LDA gives the (110) facet of Li$_2$CaBr$_4$ (C2/m) (16.2-Å-thick slab) (remark: doubtful: it includes the strain energy of another functional's geometry) a surface energy σ of 0.30 J m⁻².
HSE06 gives the (001) surface of TiNi4P2 (P42/mnm) (3.5 Å film) (remark: doubtful: it includes the strain energy of another functional's geometry) a surface energy σ of 1.96 J m⁻².
r2SCAN gives the (100) facet of Hf$_2$Zn$_2$Ga (P4/mbm) (9.6-Å-thick slab) a surface energy σ of 1.83 J m⁻².
Measurements on undoped MgGeO3 (Pbca) find an optical gap of 5.68 eV (polycrystal, 295 K, diffuse reflectance). DD-r2SCANH predicts that Ni substituting for Mg (site 1 of 2) in clinopyroxene MgGeO3 (C2/c) (1 in 8) has a theoretical largest energy gap near the Fermi level of 6.291 eV, a theoretical electronic gap between occupied and empty levels of 6.291 eV, a total spin moment m$_s$ of the cell of 2 μB and a maximum spin magnetic moment on a single atom of 1.807 μB.
PBEsol gives the (101) facet of Nb$_5$Ir$_4$Pd (P4/mmm) (11.2-Å-thick slab) a surface energy σ of 2.91 J m⁻².
PET-OMat-S (machine-learned potential) predicts that tetragonal CePdAl$_3$ (remark: without LO-TO splitting) has an ω$_{max}$(Γ) of 342 1/cm.
PBEsol predicts that the (110) facet of MnRu$_5$Al$_4$ (P4/mmm) (6.3-Å-thick slab) has a mean nearest-neighbour distance of 2.524 Å, a slab thickness d between the centres of the outermost atoms of 4.314 Å and a separation of the closest pair of atoms of 2.459 Å.
PBEsol gives Ni substituting for V in A15 V3Pd (Pm-3n) (1 in 24) an electronic density of states near the Fermi level (within about 0.4 eV) of 1.261 states/eV per atom.
r2SCAN+rVV10 predicts that the (0001) surface of Fe6ZrGe4 (R-3m) (19.7 Å film) (remark: not the ground state) has a work function Φ of 5.20 eV.
r2SCAN+SOC predicts that CaNbIr$_2$Zn (F222) has an atomic volume of 19.1 A^3/atom.
r2SCAN predicts that B substituting for C (site 4 of 4) in Ti4Ta3NbC8 (P-1) (1 in 16) has an electronic density of states near the Fermi level (within about 0.4 eV) of 0.283 states/eV per atom.
r2SCAN predicts that titanium-site bismuth in Ti$_2$AlN MAX phase (1 out of 16) has an a-axis length of 2.992 Å, a lattice constant c of 14.03 Å, an average distance from the dopant site to its 3 nearest neighbors of 2.698 Å and a change in average atomic volume of 4.016 %.
PBEsol gives a neutral vacant cadmium site (next to 2 S and 2 Se) in Cd$_4$S$_3$Se (P$\bar{4}$m2) (supercell of 32 atoms) (remark: doubtful: the moment doesn't fit the electron count, so bands are partly filled on this k-mesh) a total spin moment m$_s$ of the cell of 0.579 μB and a maximum spin magnetic moment on a single atom of 0.060 μB.
r2SCAN gives scandium-site rhenium in zircon-type scandium orthovanadate (I4$_1$/amd) (1 out of 6) an a-axis length of 6.730 Å, a lattice constant c of 6.187 Å, an average distance from the dopant site to its 8 nearest neighbors of 2.286 Å and a change in average atomic volume of -0.424 %.
MACE-MPA-0 (machine-learned potential) gives Sc$_3$ZrO (Cm) a formation energy from the elements of -1.23 eV atom⁻¹.
r2SCAN gives the (100) surface of CeAgAs2 (P4/nmm) (4.0 Å film) an electronic density of states near the Fermi level (within about 0.2 eV) of 2.069 states/eV per atom, a spin polarisation of the electronic states near the Fermi level of 95.10 % and a maximum spin magnetic moment on a single atom of 0.622 μB.
PET-MAD-S 1.6+D3(BJ) (machine-learned potential) gives ThIrBi (F-43m) an atomic volume of 26.1 A^3/atom.
PET-OMAD-S+D3(BJ) (machine-learned potential) gives BaSr$_2$V$_2$O$_8$ (R3m) an atomic volume of 14.1 A^3/atom.
MACE-MPA-0 (machine-learned potential) predicts that Cu$_2$NiO$_3$ (Pmmn) (remark: not the ground state) has a frequency of the lowest Γ-point optical mode (negative values denote imaginary frequencies) of 78.73 1/cm.
optPBE-vdW gives cerium-site sodium in ceria (ceric oxide) (1 out of 16) a total spin moment m$_s$ of the cell of 3 μB and a maximum spin magnetic moment on a single atom of 0.225 μB.
HSE06 gives ruthenium-site osmium in EuRu$_2$P$_2$ (I4/mmm) (1 out of 10) an electronic density of states near the Fermi level (within about 0.4 eV) of 0.277 states/eV per atom, a spin polarisation of the electronic states near the Fermi level of 18.38 %, a total spin moment m$_s$ of the cell of 34.87 μB and a maximum spin magnetic moment on a single atom of 6.899 μB.
HSEsol+SOC predicts that a (10-11) film of LaZn2As2 (about 10 Å thick (on the ordered crystal's own axes), with Ga for the outermost Zn) has a theoretical electronic band gap of 0.00 eV.
rVV10 gives a two-dimensional crystal of Zr$_4$S$_7$Se (Cm) (layer count 2) an E$_{vac}$ − E$_{CBM}$ of 5.44 eV.
MS0 predicts that the (101) facet of RhSn$_4$ (P4/nbm) (8.5-Å-thick slab) (remark: doubtful: it includes the strain energy of another functional's geometry) has a surface energy σ of 0.77 J m⁻².